Calculated properties

| Compound | Space group | Theory | Lattice parameter along the a axis [Å] | Mass density [g/cm^3] | Mean nearest-neighbor separation [Å] | Average bond length from In to its 8 closest atoms [Å] | lab value |
|---|---|---|---|---|---|---|---|
| Heusler FeCo₂In | No. 225 | r²SCAN | 5.946 | 9.118 | 2.575 | 2.575 | a = 5.716 Å (diffraction) |